| Compound | Symmetry | Case | Functional | Remark | Result | lab value |
|---|---|---|---|---|---|---|
| In2Al2PSb3 | P3m1 | - | PET-OMAD-S (machine-learned potential) | - | arithmetic mean of the Voigt and Reuss shear moduli 24.86 GPa; VRH-averaged elastic modulus E 64.13 GPa; single-crystal elastic constant C11 84.47 GPa; single-crystal elastic constant C12 38.61 GPa; single-crystal elastic constant C13 26.56 GPa; single-crystal elastic constant C33 105.8 GPa | - |
| Pb$_{6}$MgSe$_{7}$ | R$\bar{3}$m | - | MACE-MPA-0 (machine-learned potential) | - | arithmetic mean of the Voigt and Reuss shear moduli 21.38 GPa; VRH-averaged elastic modulus E 55.53 GPa; single-crystal elastic constant C11 69.22 GPa; single-crystal elastic constant C12 30.29 GPa; single-crystal elastic constant C13 36.23 GPa; single-crystal elastic constant C33 69.74 GPa | - |
| KAgGeS3 | P21 | - | PET-MAD-S 1.6 (machine-learned potential) | - | arithmetic mean of the Voigt and Reuss shear moduli 7.20 GPa; VRH-averaged elastic modulus E 19.58 GPa; VRH Poisson's ratio 0.359; v$_{L}$ (polycrystal) 3.091 km s⁻¹; polycrystalline shear wave velocity 1.449 km s⁻¹; Debye temperature from elastic constants 165.1 K | - |
| MgCdZn$_{2}$O$_{4}$ | P1 | ordered P1 structure with 73% unlike-atom pairs | SevenNet-l3i5 (machine-learned potential) | - | arithmetic mean of the Voigt and Reuss shear moduli 33.57 GPa; VRH-averaged elastic modulus E 91.72 GPa; maximum phonon frequency at Γ (simulation cell) 559.8 cm-1; relative energy vs. Cm ordering -10.66 meV per atom | - |
| WNb3 | P4/mmm | - | PET-OMat-S (machine-learned potential) | - | arithmetic mean of the Voigt and Reuss shear moduli 20.50 GPa; VRH-averaged elastic modulus E 59.44 GPa; single-crystal elastic constant C11 223.9 GPa; single-crystal elastic constant C12 204.4 GPa; single-crystal elastic constant C13 162.6 GPa; single-crystal elastic constant C33 265.8 GPa | - |
| cubic perovskite CsSnI$_{3}$ | - | - | PBEsol | - | arithmetic mean of the Voigt and Reuss shear moduli 8.31 GPa; VRH-averaged elastic modulus E 21.64 GPa; single-crystal elastic constant C11 45.02 GPa; single-crystal elastic constant C12 4.76 GPa; single-crystal elastic constant C44 4.15 GPa; VRH Poisson's ratio 0.302 | - |
| beta-Mg$_{3}$As$_{2}$ | P$\bar{3}$m1 | - | SevenNet-0 (machine-learned potential) | - | arithmetic mean of the Voigt and Reuss shear moduli 16.44 GPa; VRH-averaged elastic modulus E 44.63 GPa; single-crystal elastic constant C11 84.88 GPa; single-crystal elastic constant C12 48.39 GPa; single-crystal elastic constant C13 31.38 GPa; single-crystal elastic constant C33 80.49 GPa | - |
| CdI2-type PtSe$_{2}$ | - | - | optB88-vdW | doubtful: it relaxed to a cell whose proportions differ from the given one's by over 8% | arithmetic mean of the Voigt and Reuss shear moduli 27.14 GPa; VRH-averaged elastic modulus E 67.27 GPa; single-crystal elastic constant C11 157.1 GPa; single-crystal elastic constant C12 50.26 GPa; single-crystal elastic constant C13 27.31 GPa; single-crystal elastic constant C33 25.04 GPa | PtSe2 (layered, P-3m1): C33 = 31.8 GPa (film, low-frequency Raman and coherent phonon spectroscopy) |
| rhombohedral graphite (C) | - | - | rev-vdW-DF2 | - | arithmetic mean of the Voigt and Reuss shear moduli 116.9 GPa; VRH-averaged elastic modulus E 281.6 GPa; single-crystal elastic constant C11 1060 GPa; single-crystal elastic constant C12 189.4 GPa; single-crystal elastic constant C13 -3.91 GPa; single-crystal elastic constant C33 40.52 GPa | C (diamond, Fd-3m): shear modulus = 535.7 GPa, Young's modulus = 1100 GPa (approximate value) |
| HgCd$_{5}$Se$_{2}$Te$_{4}$ | P3m1 | - | PET-OMat-S (machine-learned potential) | - | arithmetic mean of the Voigt and Reuss shear moduli 13.43 GPa; VRH-averaged elastic modulus E 35.90 GPa; single-crystal elastic constant C11 55.05 GPa; single-crystal elastic constant C12 29.73 GPa; single-crystal elastic constant C13 23.82 GPa; single-crystal elastic constant C33 63.85 GPa | - |
| NiCu4 | R-3m | - | PET-OMat-S (machine-learned potential) | - | arithmetic mean of the Voigt and Reuss shear moduli 60.05 GPa; VRH-averaged elastic modulus E 159.6 GPa; single-crystal elastic constant C11 260.8 GPa; single-crystal elastic constant C12 112.4 GPa; single-crystal elastic constant C13 94.30 GPa; single-crystal elastic constant C33 272.4 GPa | - |
| HfVNb$_{2}$N$_{4}$ | Pmm2 | - | MACE-MPA-0 (machine-learned potential) | - | arithmetic mean of the Voigt and Reuss shear moduli 133.6 GPa; VRH-averaged elastic modulus E 340.8 GPa; VRH Poisson's ratio 0.275; v$_{L}$ (polycrystal) 6.802 km s⁻¹; polycrystalline shear wave velocity 3.788 km s⁻¹; Debye temperature from elastic constants 573.5 K | - |
| Co$_{4}$GeSi$_{3}$ | P2$_{1}$ | - | SevenNet-l3i5 (machine-learned potential) | - | arithmetic mean of the Voigt and Reuss shear moduli 67.66 GPa; VRH-averaged elastic modulus E 181.1 GPa | - |
| VPtTe$_{4}$ | P$\bar{3}$m1 | - | PET-OMat-S (machine-learned potential) | - | arithmetic mean of the Voigt and Reuss shear moduli 12.29 GPa; VRH-averaged elastic modulus E 33.00 GPa; single-crystal elastic constant C11 78.81 GPa; single-crystal elastic constant C12 46.65 GPa; single-crystal elastic constant C13 29.59 GPa; single-crystal elastic constant C33 26.34 GPa | - |
| Cd3ZnS4 | P-43m | on the lattice of Cd3ZnSe4 | PBEsol | - | arithmetic mean of the Voigt and Reuss shear moduli 21.93 GPa; VRH-averaged elastic modulus E 53.94 GPa; single-crystal elastic constant C11 53.09 GPa; single-crystal elastic constant C12 23.36 GPa; single-crystal elastic constant C44 28.47 GPa | - |
| GaB2N2P | P3m1 | on the lattice of AlB2N2P | MACE-MPA-0 (machine-learned potential) | - | arithmetic mean of the Voigt and Reuss shear moduli 92.68 GPa; VRH-averaged elastic modulus E 244.0 GPa; single-crystal elastic constant C11 332.8 GPa; single-crystal elastic constant C12 160.6 GPa; single-crystal elastic constant C13 138.2 GPa; single-crystal elastic constant C33 466.1 GPa | - |
| GaAs | - | - | PBE+D3(BJ) | - | arithmetic mean of the Voigt and Reuss shear moduli 42.04 GPa; VRH-averaged elastic modulus E 104.5 GPa; relative energy vs. the wurtzite polymorph -13.38 meV per atom; VRH Poisson's ratio 0.243; empirically estimated Vickers hardness 6.348 GPa | shear modulus = 47 GPa (polycrystal, 298 K), Young's modulus = 117 GPa, Poisson's ratio = 0.29 (sphalerite), Knoop hardness = 750 kgf/mm² (cubic, 298 K) |
| Cd$_{2}$BiAsSe$_{6}$ | P31m | - | PET-OMat-S (machine-learned potential) | - | arithmetic mean of the Voigt and Reuss shear moduli 6.25 GPa; VRH-averaged elastic modulus E 17.31 GPa; single-crystal elastic constant C11 47.86 GPa; single-crystal elastic constant C12 28.59 GPa; single-crystal elastic constant C13 14.86 GPa; single-crystal elastic constant C33 28.69 GPa | - |
| Sc$_{2}$GaAlO$_{6}$ | R3 | - | MACE-MPA-0 (machine-learned potential) | - | arithmetic mean of the Voigt and Reuss shear moduli 87.38 GPa; VRH-averaged elastic modulus E 224.7 GPa; single-crystal elastic constant C11 336.1 GPa; single-crystal elastic constant C12 156.0 GPa; single-crystal elastic constant C13 97.03 GPa; single-crystal elastic constant C33 240.8 GPa | - |
| ε-InSe | P-6m2 | - | MACE-MPA-0+D3(BJ) (machine-learned potential) | - | arithmetic mean of the Voigt and Reuss shear moduli 14.31 GPa; VRH-averaged elastic modulus E 36.39 GPa; single-crystal elastic constant C11 65.65 GPa; single-crystal elastic constant C12 25.80 GPa; single-crystal elastic constant C13 9.37 GPa; single-crystal elastic constant C33 35.57 GPa | - |
| Pb2ZrTiO6 | Cm | - | r²SCAN | - | arithmetic mean of the Voigt and Reuss shear moduli 39.98 GPa; VRH-averaged elastic modulus E 107.7 GPa; VRH Poisson's ratio 0.346; v$_{L}$ (polycrystal) 4.669 km s⁻¹; polycrystalline shear wave velocity 2.263 km s⁻¹ | PbZr0.5Ti0.5O3 (alloy): shear modulus = 30 GPa (ceramic, sample possibly porous) |
| Ba$_{4}$PbHf$_{5}$O$_{15}$ | P4/mmm | - | MACE-MPA-0 (machine-learned potential) | - | arithmetic mean of the Voigt and Reuss shear moduli 93.95 GPa; VRH-averaged elastic modulus E 236.5 GPa; single-crystal elastic constant C11 304.7 GPa; single-crystal elastic constant C12 93.71 GPa; single-crystal elastic constant C13 91.68 GPa; single-crystal elastic constant C33 304.6 GPa | - |
| TiTaW$_{2}$ | P4/mmm | - | SevenNet-0 (machine-learned potential) | - | arithmetic mean of the Voigt and Reuss shear moduli 36.75 GPa; VRH-averaged elastic modulus E 104.2 GPa; single-crystal elastic constant C11 263.2 GPa; single-crystal elastic constant C12 181.7 GPa; single-crystal elastic constant C13 182.5 GPa; single-crystal elastic constant C33 267.8 GPa | - |
| SnSi$_{7}$ | P$\bar{4}$m2 | with the lattice vectors of GeSi$_{7}$ | PBEsol | doubtful: the k-mesh, or the interpolation on it, may be too coarse | arithmetic mean of the Voigt and Reuss shear moduli 45.49 GPa; VRH-averaged elastic modulus E 119.0 GPa; single-crystal elastic constant C11 162.5 GPa; single-crystal elastic constant C12 75.38 GPa; VRH Poisson's ratio 0.309; v$_{L}$ (polycrystal) 7.202 km s⁻¹ | - |
| FePdB$_{2}$ | Amm2 | - | PET-OMat-S (machine-learned potential) | - | arithmetic mean of the Voigt and Reuss shear moduli 89.29 GPa; VRH-averaged elastic modulus E 236.1 GPa | - |
| Cs2NaYCl6 | Fm-3m | - | PET-OMat-S+D3(BJ) (machine-learned potential) | - | arithmetic mean of the Voigt and Reuss shear moduli 10.87 GPa; VRH-averaged elastic modulus E 27.66 GPa; single-crystal elastic constant C11 40.62 GPa; single-crystal elastic constant C12 10.02 GPa; single-crystal elastic constant C44 8.63 GPa; VRH Poisson's ratio 0.272 | - |
| In$_{2}$GaSb$_{3}$ | I$\bar{4}$m2 | - | PET-OMat-S (machine-learned potential) | - | arithmetic mean of the Voigt and Reuss shear moduli 19.42 GPa; VRH-averaged elastic modulus E 49.61 GPa; single-crystal elastic constant C11 66.49 GPa; single-crystal elastic constant C12 15.53 GPa; single-crystal elastic constant C13 28.95 GPa; single-crystal elastic constant C33 54.09 GPa | - |
| ScTi4TaGa8 | C2/m | - | PET-MAD-S 1.6 (machine-learned potential) | - | arithmetic mean of the Voigt and Reuss shear moduli 66.49 GPa; VRH-averaged elastic modulus E 165.5 GPa | - |
| In$_{3}$As$_{2}$Sb | Pm | - | MACE-MPA-0+D3(BJ) (machine-learned potential) | - | arithmetic mean of the Voigt and Reuss shear moduli 17.67 GPa; VRH-averaged elastic modulus E 47.48 GPa; VRH Poisson's ratio 0.343; empirically estimated Vickers hardness 2.668 GPa; v$_{L}$ (polycrystal) 3.647 km s⁻¹; polycrystalline shear wave velocity 1.782 km s⁻¹ | - |
| BaSeO$_{3}$ | P2$_{1}$/m | with the lattice vectors of SrSeO$_{3}$ | PBEsol | - | arithmetic mean of the Voigt and Reuss shear moduli 35.67 GPa; VRH-averaged elastic modulus E 94.51 GPa; VRH Poisson's ratio 0.325; v$_{L}$ (polycrystal) 4.853 km s⁻¹; polycrystalline shear wave velocity 2.473 km s⁻¹ | - |
| PbSi | F$\bar{4}$3m | - | PET-OMat-S (machine-learned potential) | - | arithmetic mean of the Voigt and Reuss shear moduli 27.62 GPa; VRH-averaged elastic modulus E 67.34 GPa; single-crystal elastic constant C11 66.50 GPa; single-crystal elastic constant C12 26.68 GPa; single-crystal elastic constant C44 34.39 GPa | - |
| KAlZr$_{2}$O$_{6}$ | Fm$\bar{3}$m | - | MACE-MPA-0 (machine-learned potential) | - | arithmetic mean of the Voigt and Reuss shear moduli 55.87 GPa; VRH-averaged elastic modulus E 147.7 GPa; relative energy vs. the Amm2 polymorph 571.5 meV per atom; VRH Poisson's ratio 0.321; v$_{L}$ (polycrystal) 7.378 km s⁻¹; polycrystalline shear wave velocity 3.786 km s⁻¹ | - |